Task: estimate the optB88-vdW result for Ti2SiGe (P-6m2) (-1.6% biaxial strain in the (0001) plane).
Answer: volume 17.5 Å³ per atom

Task: estimate the DFT (LDA) result for Ti2Ru4PtAl3 intermetallic (R3m, #160) (under uniaxial strain of +3% in the [0001] direction).
Answer: volume 13.6 Å³ per atom

Q: What does r²SCAN+D3(BJ)-ATM give for O8 Si2 Ta1 Y1 (I-4m2, #119)?
A: The volume is 11.0 Å³ per atom.

Task: estimate the AM05 result for LiZn intermetallic (R-3m, #166) (external pressure of 6 GPa).
Answer: volume 12.5 Å³ per atom
Experimentally, LiZn (Fd-3m) at ambient pressure has a volume of 15.14 Å³/atom (diffraction).